Simulation summary

Task: estimate the HSE06 result for Li2PbGeS4 (space group I-42m).
Answer: calculated band gap 3.06 eV
As measured, it has an optical gap of 2.41 eV (reported as an indirect gap, at an unstated temperature).